Ti$_2$ZrGeO$_8$ (I$\bar{4}$2m) / DFT-r2SCAN / volume per atom: 10.2 Å³/atom
SrIr$_2$P$_2$ (I4/mmm), +3% uniaxial strain along [110], other dimensions held / DFT-r2SCAN / N(E) within ~0.2 eV of E$_F$: 0.405 states/eV per atom / strain energy per atom: 14.95 meV per atom / σ (uniaxial, tension positive): 8.045 GPa
WPt2Co (Cmcm) / AM05 / magnetization M: 0.10 μB/atom
HfSnPt$_2$S$_8$ (P2/m) / rSCAN (remark: doubtful) / hole eff. mass (directional harmonic avg.): 0.909 m₀
PdCuAuIn (Pmmm), at 4.5 GPa / DFT (LDA) / N(E) within ~0.2 eV of E$_F$: 0.372 states/eV per atom / Fermi-surface average of v$_F$: 7.505 10⁵ m/s
Mg$_2$Hg$_2$ZnTe$_5$ (R3m), R3m order with 0% unlike pairs / DFT-r2SCAN / E − E(R3m order, 25% unlike pairs): 0.765 meV per atom
C10H6As4O4 (Fmmm), -2.4% biaxial strain in the (001) plane / r2SCAN+D3(BJ) / a-axis lattice constant: 6.330 Å / unit-cell edge length b: 11.59 Å / c: 18.41 Å / crystal density: 2.409 g cm⁻³ / mean nearest-neighbor separation: 1.272 Å / shortest bond length from H to its first coordination sphere: 0.973 Å
Sn$_5$Ge$_3$O$_8$ (I4mm) / revPBE0 / calculated band gap: 1.71 eV
Tl$_4$S$_5$Te (I4/m) / SevenNet-l3i5 (machine-learned potential) / formation energy per atom: -0.16 eV/atom
LaCeNi$_2$Bi$_2$ (P$\bar{4}$m2) / DFT-r2SCAN (remark: doubtful: it includes the strain energy of another functional's geometry) / formation energy per atom: -0.74 eV/atom
Cd$_4$SnS$_2$Se$_3$ (R$\bar{3}$m) / DFT-PBEsol / formation energy per atom: -0.49 eV/atom
C5H12O4 (I-4), at 4 GPa / rVV10 / calculated band gap: 5.04 eV
Pu$_2$Rh$_2$In (P4/mbm), +1.5% shear strain between [110] and [001] / DFT-HSE06 / magnetization M: 2.01 μB/atom
Ag4InSn2Sb (I4/mmm) / vdW-DF2 / N(E) within ~0.2 eV of E$_F$: 0.598 states/eV per atom
Y$_2$SeO$_6$ (I$\bar{4}$2m), on the lattice of Y2SO6 / DFT-HSE06 / CBM effective mass: 0.63 m₀
tetragonal Cu$_3$AsS$_4$, +2.4% biaxial strain in the (100) plane, other dimensions held / DFT-r2SCAN / mean nearest-neighbor separation: 2.299 Å / shortest bond length from S to its first coordination sphere: 2.288 Å / first-shell S bond distance (max.): 2.336 Å
famatinite-type Cu$_3$AsSe$_4$, +1.8% shear strain between [100] and [001] / AM05 / N(E) within ~0.2 eV of E$_F$: 0.399 states/eV per atom / strain energy per atom: 0.701 meV per atom / shearing stress: 0.539 GPa
GeSiC3 (Imm2), at 2.5 GPa / DFT-r2SCAN / first-shell Si bond distance (max.): 1.904 Å / ΔV/V$_0$: -1.127 %
BaZrTi$_2$O$_7$ (C2) / optB88-vdW / CBM effective mass: 2.23 m₀
Cs2SiF6 (Fm-3m) / HSE06@PBE / calculated minimum direct band gap: 9.493 eV
CrSn$_3$ (I4/mmm) / HISS / calculated band gap: 0.00 eV
TiSn$_2$Pt$_2$Se$_{10}$ (P3m1) / vdW-DF2 / volume per atom: 26.7 Å³/atom
HfZrTaTe$_6$ (R3) / HSE06+D3(BJ) / calculated band gap: 0.00 eV
AgCu$_2$PS$_4$ (I$\bar{4}$2m) / MACE-MPA-0 (machine-learned potential) / Voigt–Reuss–Hill shear modulus: 21.23 GPa / E$_{VRH}$: 57.00 GPa / single-crystal elastic constant C11: 84.10 GPa / single-crystal elastic constant C12: 55.70 GPa / single-crystal elastic constant C13: 48.82 GPa / single-crystal elastic constant C33: 71.30 GPa
PbHfO$_3$ (Ima2), +1.5% shear strain between [001] and [010] / PBE0 / calculated minimum direct band gap: 4.082 eV; vs lab value: unstrained PbHfO3 (perovskite, Pbam): band gap 3.4 eV (optical measurement)
Na$_3$AlF$_6$ (I4/mmm) / DFT-r2SCAN / CBM effective mass: 0.63 m₀
delafossite CuNbN$_2$ / DFT (LDA) / volume per atom: 11.9 Å³/atom
InAl5P2As4 (P3m1) / HLE17 / absorption edge at α = 10 μm⁻¹: 2.876 eV / reflectance at 589 nm: 25.74 % / RI at 589 nm: 3.057 / extinction coefficient at 589 nm: 0.088 / RI at 193 nm: 1.843 / extinction coefficient at 193 nm: 2.608
SrCu$_2$SiS$_4$ (P$\bar{4}$2c), at 1.5 GPa / DFT-HSE06 / volume per atom: 21.2 Å³/atom
C12H28NiP2Se4 (P21/c), at 6 GPa / DFT-HSE06 (remark: doubtful) / hole eff. mass (directional harmonic avg.): 5.695 m₀
Ag$_2$HgSiSTe$_3$ (Cm) / SevenNet-0 (machine-learned potential) / Voigt–Reuss–Hill shear modulus: 5.21 GPa / E$_{VRH}$: 14.39 GPa / ν$_{VRH}$: 0.380 / longitudinal wave velocity of the polycrystalline aggregate: 2.141 km s⁻¹ / transverse wave speed c$_T$ in a polycrystalline solid: 0.941 km s⁻¹ / Debye characteristic temperature from elastic data: 101.4 K
Sc$_3$GaAl$_3$N$_7$ (R3m), +1% uniaxial strain along [1-100] / WC / calculated band gap: 0.92 eV